- monoclinic zirconia, under 10 GPa: DFT-r2SCAN lattice parameter along the a axis 5.018 Å, unit-cell parameter b 5.229 Å, lattice constant c 5.107 Å, D_calc 6.162 g/cc, average nearest-neighbor distance ⟨d_NN⟩ 2.054 Å, smallest first-neighbour distance of oxygen 2.024 Å; vs expt.: ZrO2 (P21/c): a = 5.147, b = 5.205, c = 5.319 Å (powder XRD, on the paper's own axes); ZrO2 (monoclinic, P21/c) at ambient pressure: density = 5.89 g/cm³ (298 K)
- Al2NP [Pmn21], biaxially strained by +3% in the (001) plane: DFT-r2SCAN lattice parameter along the a axis 3.527 Å, unit-cell parameter b 6.356 Å, lattice constant c 5.439 Å, D_calc 2.695 g/cc, average nearest-neighbor distance ⟨d_NN⟩ 2.044 Å, smallest first-neighbour distance of aluminum 1.949 Å
- Cu2Al3 [P-3m1], +1% uniaxial strain parallel to [11-20]: DFT-r2SCAN lattice parameter along the a axis 4.100 Å, lattice constant c 4.986 Å, D_calc 4.727 g/cc, average nearest-neighbor distance ⟨d_NN⟩ 2.456 Å, smallest first-neighbour distance of copper 2.445 Å, largest Cu–ligand distance in the first coordination shell 2.877 Å; vs expt.: unstrained Cu2Al3 (τ3, P-3m1): a = 4.106, c = 5.094 Å
- Pb4S3Se [P4/mmm]: DFT-r2SCAN lattice parameter along the a axis 4.260 Å, lattice constant c 12.08 Å, D_calc 7.607 g/cc, average nearest-neighbor distance ⟨d_NN⟩ 2.987 Å
- Sc2CS [R3m], +1% biaxial strain in the (0001) plane: DFT-r2SCAN lattice parameter along the a axis 3.464 Å, lattice constant c 18.16 Å, D_calc 3.537 g/cc, average nearest-neighbor distance ⟨d_NN⟩ 2.426 Å, smallest first-neighbour distance of scandium 2.334 Å, largest Sc–ligand distance in the first coordination shell 2.366 Å
- Ni5SiAs [P4/mmm], +1% uniaxial strain parallel to [001]: DFT-r2SCAN lattice parameter along the a axis 3.567 Å, lattice constant c 6.373 Å, D_calc 8.118 g/cc, average nearest-neighbor distance ⟨d_NN⟩ 2.374 Å, smallest first-neighbour distance of nickel 2.349 Å, largest Ni–ligand distance in the first coordination shell 2.523 Å
- Ta4ZrNbW2Co4 [Amm2], -0.75% biaxial strain in the (001) plane: DFT-r2SCAN lattice parameter along the a axis 4.923 Å, unit-cell parameter b 8.611 Å, lattice constant c 8.574 Å, D_calc 13.81 g/cc, average nearest-neighbor distance ⟨d_NN⟩ 2.540 Å, smallest first-neighbour distance of niobium 2.590 Å
- TaRhCoZn [I-4m2]: DFT-r2SCAN lattice parameter along the a axis 4.017 Å, lattice constant c 6.732 Å, D_calc 12.48 g/cc, average nearest-neighbor distance ⟨d_NN⟩ 2.621 Å, smallest first-neighbour distance of rhodium 2.621 Å, largest Rh–ligand distance in the first coordination shell 2.841 Å
- V4Ru6ZnIn [I4/mmm]: DFT-r2SCAN (remark: doubtful: the k-mesh, or the interpolation on it, may be too coarse) lattice parameter along the a axis 4.247 Å, lattice constant c 18.51 Å
- SnBrI3 [P21], under 3 GPa: rVV10 lattice parameter along the a axis 6.731 Å, unit-cell parameter b 6.626 Å, lattice constant c 8.044 Å, D_calc 5.363 g/cc, average nearest-neighbor distance ⟨d_NN⟩ 2.635 Å, smallest first-neighbour distance of bromine 2.512 Å
- HfSSe [P3m1]: r2SCAN+D3(BJ) lattice parameter along the a axis 3.681 Å, lattice constant c 6.037 Å, D_calc 6.785 g/cc, average nearest-neighbor distance ⟨d_NN⟩ 2.577 Å, smallest first-neighbour distance of selenium 2.662 Å, largest Se–ligand distance in the first coordination shell 2.662 Å
- NaSrAlH6 [F-43m]: DFT-r2SCAN lattice parameter along the a axis 7.391 Å, D_calc 2.363 g/cc, average nearest-neighbor distance ⟨d_NN⟩ 1.929 Å, smallest first-neighbour distance of sodium 2.616 Å, largest Na–ligand distance in the first coordination shell 2.616 Å
- Ni3Sn4 [C2/m], under 20 GPa: DFT-r2SCAN lattice parameter along the a axis 11.65 Å, unit-cell parameter b 3.886 Å, lattice constant c 5.013 Å, D_calc 9.911 g/cc, average nearest-neighbor distance ⟨d_NN⟩ 2.482 Å, smallest first-neighbour distance of nickel 2.435 Å; vs expt.: Ni3Sn4 (C2/m): a = 12.214, b = 4.06, c = 5.219 Å (diffraction, on the paper's own axes); Ni3Sn4 (C2/m) at ambient pressure: density = 8.65 g/cm³ (298 K)
- zircon-type LuPO4 [I41/amd], at 8 GPa: DFT-r2SCAN lattice parameter along the a axis 6.676 Å, lattice constant c 5.902 Å, D_calc 6.816 g/cc, average nearest-neighbor distance ⟨d_NN⟩ 1.643 Å, smallest first-neighbour distance of oxygen 1.530 Å, largest O–ligand distance in the first coordination shell 1.530 Å; vs expt.: LuPO4 (I41/amd) at ambient pressure: density = 6.53 g/cm³; LuPO4 (xenotime, I41/amd) at ambient pressure: a = 6.785, c = 5.947 Å (single crystal, single-crystal X-ray diffraction)
- AuInTe4 [C2/m], biaxially strained by +1.5% in the (001) plane: DFT-PBEsol lattice parameter along the a axis 13.09 Å, unit-cell parameter b 4.283 Å, lattice constant c 7.296 Å, D_calc 8.103 g/cc, average nearest-neighbor distance ⟨d_NN⟩ 2.827 Å, smallest first-neighbour distance of indium 2.958 Å
- GaAl2N2P [Cm], -1.2% biaxial strain in the (100) plane: DFT-r2SCAN lattice parameter along the a axis 11.16 Å, unit-cell parameter b 3.319 Å, lattice constant c 4.678 Å, D_calc 3.837 g/cc, average nearest-neighbor distance ⟨d_NN⟩ 1.974 Å, smallest first-neighbour distance of gallium 1.980 Å
- zincblende aluminum phosphide, biaxially strained by +1.5% in the (111) plane: DFT-r2SCAN lattice parameter along the a axis 5.520 Å, D_calc 2.289 g/cc, average nearest-neighbor distance ⟨d_NN⟩ 2.374 Å, smallest first-neighbour distance of aluminum 2.374 Å, largest Al–ligand distance in the first coordination shell 2.396 Å, (111) out-of-plane strain -0.745 %; vs expt.: unstrained AlP (F-43m): a = 5.467 Å (300 K); unstrained AlP (zincblende, F-43m): density = 2.38 g/cm³
- Mg3ZnTe4 [P-43m], +1.5% biaxial strain in the (111) plane: DFT-r2SCAN lattice parameter along the a axis 6.420 Å, D_calc 4.072 g/cc, average nearest-neighbor distance ⟨d_NN⟩ 2.730 Å, smallest first-neighbour distance of tellurium 2.677 Å, largest Te–ligand distance in the first coordination shell 2.816 Å, (111) out-of-plane strain -1.119 %
- SrIrCuZn [R3m], -1.5% uniaxial strain parallel to [1-100]: DFT-r2SCAN lattice parameter along the a axis 4.280 Å, lattice constant c 15.78 Å, D_calc 8.050 g/cc, average nearest-neighbor distance ⟨d_NN⟩ 2.587 Å, smallest first-neighbour distance of strontium 2.908 Å, largest Sr–ligand distance in the first coordination shell 3.754 Å
- SrCaS2 [R-3m], +1% biaxial strain in the (10-10) plane: DFT-r2SCAN lattice parameter along the a axis 4.144 Å, lattice constant c 20.57 Å, D_calc 3.097 g/cc, average nearest-neighbor distance ⟨d_NN⟩ 2.914 Å, smallest first-neighbour distance of sulfur 2.887 Å, largest S–ligand distance in the first coordination shell 3.009 Å
- MnBeZn2O4 [I-42m], -1.6% uniaxial strain parallel to [110]: DFT-HSE06 lattice parameter along the a axis 4.448 Å, lattice constant c 8.589 Å, D_calc 5.057 g/cc, average nearest-neighbor distance ⟨d_NN⟩ 1.788 Å, smallest first-neighbour distance of zinc 1.972 Å, largest Zn–ligand distance in the first coordination shell 1.972 Å
- Pb3SSeTe [I4mm]: DFT-HSE06 lattice parameter along the a axis 4.406 Å, lattice constant c 19.07 Å, D_calc 7.717 g/cc, average nearest-neighbor distance ⟨d_NN⟩ 2.923 Å, mean nearest-neighbour (NN) distance of lead for a coordination number of 6 3.147 Å
- LiSmS2 [R-3m]: DFT-PBEsol lattice parameter along the a axis 3.963 Å, lattice constant c 17.96 Å, D_calc 4.514 g/cc, average nearest-neighbor distance ⟨d_NN⟩ 2.726 Å, smallest first-neighbour distance of lithium 2.718 Å, largest Li–ligand distance in the first coordination shell 2.718 Å
- Al2B3N5 [Imm2]: DFT-r2SCAN lattice parameter along the a axis 2.759 Å, unit-cell parameter b 13.72 Å, lattice constant c 4.001 Å, D_calc 3.429 g/cc, average nearest-neighbor distance ⟨d_NN⟩ 1.638 Å, smallest first-neighbour distance of aluminum 1.825 Å
- TiTa2Nb3 [P4/mmm], -1.5% uniaxial strain parallel to [110]: DFT-r2SCAN lattice parameter along the a axis 3.290 Å, lattice constant c 9.876 Å, D_calc 10.70 g/cc, average nearest-neighbor distance ⟨d_NN⟩ 2.817 Å, smallest first-neighbour distance of niobium 2.808 Å, largest Nb–ligand distance in the first coordination shell 2.886 Å
- ZnGa2GeN4 [I-42m], biaxially strained by +1.5% in the (001) plane: DFT-r2SCAN lattice parameter along the a axis 4.599 Å, lattice constant c 8.730 Å, D_calc 5.998 g/cc, average nearest-neighbor distance ⟨d_NN⟩ 1.916 Å, smallest first-neighbour distance of nitrogen 1.872 Å, largest N–ligand distance in the first coordination shell 2.049 Å
- In2GaP3 [I-4m2], under 4 GPa: DFT-r2SCAN lattice parameter along the a axis 3.992 Å, lattice constant c 17.08 Å, D_calc 4.786 g/cc, average nearest-neighbor distance ⟨d_NN⟩ 2.429 Å, smallest first-neighbour distance of phosphorus 2.363 Å, largest P–ligand distance in the first coordination shell 2.502 Å
- NaCl-type barium oxide: DFT-r2SCAN lattice parameter along the a axis 5.544 Å, D_calc 5.976 g/cc, average nearest-neighbor distance ⟨d_NN⟩ 2.772 Å, shortest distance between barium and a neighbouring atom 2.772 Å; vs expt.: a = 5.52 Å, density = 5.992 g/cm³ (rock salt, 298 K, X-ray density)
- AlBNP [P3m1], -0.75% biaxial strain in the (0001) plane: DFT-r2SCAN lattice parameter along the a axis 3.134 Å, lattice constant c 5.316 Å, D_calc 3.040 g/cc, average nearest-neighbor distance ⟨d_NN⟩ 1.767 Å, smallest first-neighbour distance of phosphorus 1.961 Å, largest P–ligand distance in the first coordination shell 1.961 Å
- Ca2MgPd2 [Immm], +0.8% biaxial strain in the (001) plane: DFT-r2SCAN lattice parameter along the a axis 4.344 Å, unit-cell parameter b 5.952 Å, lattice constant c 8.832 Å, D_calc 4.614 g/cc, average nearest-neighbor distance ⟨d_NN⟩ 2.845 Å, smallest first-neighbour distance of calcium 3.087 Å
- cesium peroxide [Cmce]: DFT-r2SCAN lattice parameter along the a axis 7.553 Å, unit-cell parameter b 7.705 Å, lattice constant c 7.218 Å, D_calc 4.708 g/cc, average nearest-neighbor distance ⟨d_NN⟩ 2.229 Å, mean nearest-neighbour (NN) distance of cesium for a coordination number of 6 3.017 Å; vs expt.: CsO (Immm): density = 4.74 g/cm³ (powder, X-ray density)
- Mg2Zn3CdS2Se4 [P1]: DFT-HSE06 lattice parameter along the a axis 6.664 Å, unit-cell parameter b 7.042 Å, lattice constant c 7.063 Å, D_calc 4.260 g/cc, average nearest-neighbor distance ⟨d_NN⟩ 2.427 Å, smallest first-neighbour distance of magnesium 2.436 Å